Simulation summary

GGA-PBE run on Pd5InP [P4/mmm, No. 123] finished: volume = 15.9 Å³ per atom
GGA-PBEsol run on Al5InGa2N2As6 [Pm, No. 6] finished: density = 4.599 g/cm³, mean distance to the nearest neighbour = 2.208 Å, lattice constant a = 5.326 Å, lattice constant b = 3.787 Å, lattice constant c = 15.52 Å, β of the conventional cell = 90.65 °
GGA-PBE run on Ba3In2O6 [I4/mmm] finished: volume = 18.1 Å³ per atom [measured: volume 17.29 Å³/atom (diffraction)]
PET-OMAD-S+D3(BJ) (machine-learned potential) run on γ-TeO2 [P212121], +2.4% uniaxial strain along [100] (remark: doubtful: it relaxed to a cell whose proportions differ from the given one's by over 8%) finished: energy relative to the unstrained cell = 5.257 meV/atom, uniaxial stress, positive in tension = 4.661 GPa
revPBE run on Y2O2Te [I4/mmm, No. 139], +2% biaxial strain in the (001) plane finished: mean electron mass = 1.68 electron masses
GGA-PBE run on Sc2CoGe2 [C2/m, No. 12] finished: energy of formation = -0.75 eV per atom
HSE06@PBE run on Pb2SiSe4 [P2_1/c, No. 14], +3% uniaxial strain along [001] finished: computed smallest direct gap = 2.267 eV
PBE+U run on V2Sb2Fe2O9 [P2_1/c, No. 14] finished: computed gap between filled and empty bands at the mesh's k-points, which can be wider than the band gap (0 if under 0.1 eV) = 1.71 eV
SevenNet-0 (machine-learned potential) run on NbNH [Pmn2_1, No. 31] finished: shear modulus (Hill average) = 55.65 GPa, Young's modulus (Hill average) = 151.1 GPa, Poisson's ratio (Hill average) = 0.358, longitudinal speed of sound in a polycrystal = 6.348 km/s, transverse speed of sound in a polycrystal = 2.988 km/s, elastic Debye temperature = 471.4 K
GGA-PBEsol run on ScZrPt4 [F-43m, No. 216] finished: energy of formation = -0.89 eV per atom
GW (G0W0@PBE) run on h-BN [P6_3/mmc, No. 194], -4.5% biaxial strain in the (0001) plane, other dimensions held finished: computed smallest direct gap = 5.684 eV [measured: BN (hexagonal (layered), P63/mmc): smallest direct gap 6.42 eV (film, 300 K, photocurrent excitation spectroscopy)]
HSE06 hybrid DFT run on wurtzite AlN [P63mc], +0.75% shear strain between [0001] and [1-100] finished: computed smallest direct gap = 5.701 eV [measured: unstrained AlN (wurtzite, P63mc): band gap 6.02 eV (298 K)]
HSE06 hybrid DFT run on CdHgH3F [Amm2] finished: computed smallest direct gap = 2.917 eV
GGA-PBE run on PdAs2O6 [P-31m, No. 162] finished: density of states within about 0.2 eV of the Fermi level = 0.459 states/eV per atom, elastic constant C11 = 292.9 GPa, elastic constant C12 = 153.1 GPa, elastic constant C13 = 78.75 GPa, elastic constant C33 = 170.0 GPa, elastic constant C44 = 1.38 GPa
MS2 run on CuAl2-type Ta2Ni finished: density of states within about 0.2 eV of the Fermi level = 0.967 states/eV per atom
GGA-PBEsol run on Sb2Ti2O7 [Fd-3m, No. 227], on the lattice of Sb2Sn2O7 finished: mean distance to the nearest neighbour = 2.085 Å, mean distance from the Ti site to its 6 nearest neighbours = 2.014 Å
SevenNet-0 (machine-learned potential) run on Cu2HgSnO4 [I-42m, No. 121] finished: energy of formation = -0.68 eV per atom
GGA-PBE run on SnGe2Si3N8 [Pm, No. 6] finished: volume = 12.2 Å³ per atom
GGA-PBE run on Ru2Nb3N5 [R-3m, No. 166], at 9 GPa finished: volume = 10.1 Å³ per atom
SevenNet-0 (machine-learned potential) run on BaInO2I [Cmcm, No. 63] finished: energy of formation = -1.90 eV per atom
GGA-PBEsol run on ordered Sn0.5Ge0.5S [P4/mmm, No. 123] finished: density = 4.935 g/cm³, mean distance to the nearest neighbour = 2.778 Å, lattice constant a = 3.933 Å, lattice constant c = 5.556 Å, mean distance from the S site to its 6 nearest neighbours = 2.780 Å
GGA-PBEsol run on 27R-SiC [R3m, No. 160], +1.5% uniaxial strain along [0001] finished: energy relative to the unstrained cell = 3.798 meV/atom, uniaxial stress, positive in tension = 7.795 GPa
DFT-LDA run on cubic HfO2 finished: density = 11.21 g/cm³, mean distance to the nearest neighbour = 2.163 Å, lattice constant a = 4.996 Å, mean distance from the Hf site to its 8 nearest neighbours = 2.163 Å [measured: density 10.43 g/cm³ (cubic), a = 5.12 Å (fluorite)]
RPBE run on ordered Sn0.5Ge0.5 [F-43m, No. 216] finished: bulk modulus = 42 GPa